Crystal	Space group	Case	lab value	Theory	Remark	Result
Ir2SbAsSe2	P21, monoclinic	-	-	r2SCAN meta-GGA	-	energy of formation -0.55 eV per atom
TaS2	R-3m, rhombohedral	-	TaS2 (2H, P63/mmc): highest zone-centre phonon 404 cm⁻¹ (single crystal, 300 K, Raman spectroscopy)	DFT-LDA	without LO-TO splitting	top optical phonon 378 cm⁻¹
InAl3P3Bi	P3m1, trigonal	at 3 gigapascals	-	r2SCAN+D3(BJ)	-	volume 23.1 Å³ per atom
Ba2Mg2SeS3	Pmm2	+2% uniaxial strain along [001]	-	r2SCAN+D3(BJ)-ATM	without LO-TO splitting	top optical phonon 348 cm⁻¹